Calculated properties

At the DFT (r2SCAN) level, a neutral tellurium vacancy defect in BeTeO<sub>4</sub> (space group I-4) (30-atom cell) shows a calculated widest DOS gap near the Fermi level E<sub>F</sub> of 1.738 eV and a calculated HOMO-LUMO gap of 1.738 eV.

At the hybrid DFT (HSE06) level, carbon at the germanium position (site 4 of 4) in Ge<sub>2</sub>Si<sub>5</sub> (space group Imm2) (1 in 8) shows a calculated widest DOS gap near the Fermi level E<sub>F</sub> of 0.617 eV and a calculated HOMO-LUMO gap of 0.617 eV.

According to DFT (PBE), cadmium at the lithium position in Li<sub>2</sub>SiO<sub>3</sub> (space group Cmc2<sub>1</sub>) (1 in 12) has a calculated widest DOS gap near the Fermi level E<sub>F</sub> of 3.600 eV and a calculated HOMO-LUMO gap of 0.000 eV.

According to DFT (LDA), nitrogen at the oxygen position (site 1 of 4) in Ti<sub>3</sub>HfO<sub>8</sub> (space group P2/m) (6.25% N) has a calculated widest DOS gap near the Fermi level E<sub>F</sub> of 1.716 eV and a calculated HOMO-LUMO gap of 0.000 eV.

According to DFT (PBE), neutral lithium on the sodium site (site 2 of 2) in GaLiNa<sub>2</sub>As<sub>2</sub> (space group Cmce) (24-atom cell) has a calculated widest DOS gap near the Fermi level E<sub>F</sub> of 0.684 eV and a calculated HOMO-LUMO gap of 0.684 eV.

At the hybrid DFT (HSE06) level, ScBa<sub>2</sub>SbO<sub>6</sub> (space group P4/mmm) shows a calculated widest DOS gap near the Fermi level E<sub>F</sub> of 1.774 eV and a calculated HOMO-LUMO gap of 1.774 eV. Measurements on ScBa2SbO6 (Fm-3m) find a band gap of 4.2 eV (powder, diffuse reflectance).

At the MS2 level, a neutral zirconium vacancy defect in monoclinic ZrO<sub>2</sub> (space group P2<sub>1</sub>/c) (24-atom cell) shows a calculated widest DOS gap near the Fermi level E<sub>F</sub> of 2.611 eV and a calculated HOMO-LUMO gap of 0.000 eV. Experiment gives undoped ZrO2 (P21/c) a band gap of 5.5 eV.

According to WC, aluminum at the platinum position in a sheet of PtS<sub>2</sub> (25% Al) (remark: doubtful: the moment doesn't fit the electron count, so bands are partly filled on this k-mesh) has a calculated widest DOS gap near the Fermi level E<sub>F</sub> of 1.356 eV and a calculated HOMO-LUMO gap of 0.000 eV.

According to r²SCAN+D3(BJ)-ATM, AlGa<sub>3</sub>O<sub>6</sub> (space group Cm) has a calculated widest DOS gap near the Fermi level E<sub>F</sub> of 3.409 eV and a calculated HOMO-LUMO gap of 3.409 eV. When Al0.5Ga1.5O3 (alloy, monoclinic beta, C2/m) is measured, the band gap is 5.15 eV (film, XPS energy loss onset).

At the DFT (r2SCAN) level, GeSi<sub>7</sub> (space group P-43m) shows a calculated widest DOS gap near the Fermi level E<sub>F</sub> of 0.602 eV and a calculated HOMO-LUMO gap of 0.602 eV.

According to DFT (PBEsol), sodium at the magnesium position (site 2 of 2) in ZnMg<sub>3</sub>F<sub>8</sub> (space group C2/m) (16.7% Na) has a calculated widest DOS gap near the Fermi level E<sub>F</sub> of 5.904 eV and a calculated HOMO-LUMO gap of 0.000 eV.

At the mBJ level, Cd<sub>3</sub>ZnS<sub>4</sub> (space group P-43m) shows a calculated widest DOS gap near the Fermi level E<sub>F</sub> of 2.784 eV and a calculated HOMO-LUMO gap of 2.784 eV.

According to DFT (PBEsol), Si substituting for Ga (next to 4 As) in Ga5PAs4 (space group I-4) (1 in 15) has a calculated widest DOS gap near the Fermi level E<sub>F</sub> of 0.876 eV and a calculated HOMO-LUMO gap of 0.000 eV. As measured, undoped GaP0.2As0.8 (alloy, F-43m) has a band gap of 1.65 eV (300 K, direct, electroreflectance).

According to MS2, antimony at the germanium position in SiGe (space group R-3m) (1 in 14) has a calculated widest DOS gap near the Fermi level E<sub>F</sub> of 0.696 eV and a calculated HOMO-LUMO gap of 0.000 eV. In experiments on Si0.5Ge0.5 (alloy, amorphous), the optical gap is 1.43 eV (film, hydrogenated a-Si,Ge:H, about 50 at.% Ge, magnetron sputtered, Tauc plot).

According to DFT (PBE), a neutral germanium vacancy defect (site 1 of 2) in ScGe<sub>2</sub>NbO<sub>8</sub> (space group I-4) (24-atom cell) has a calculated widest DOS gap near the Fermi level E<sub>F</sub> of 2.586 eV and a calculated HOMO-LUMO gap of 0.128 eV.

At the r²SCAN+D3(BJ) level, neutral zirconium on the hafnium site in Zr<sub>2</sub>HfS<sub>6</sub> (space group P-3m1) (36-atom cell) shows a calculated widest DOS gap near the Fermi level E<sub>F</sub> of 1.174 eV and a calculated HOMO-LUMO gap of 1.174 eV.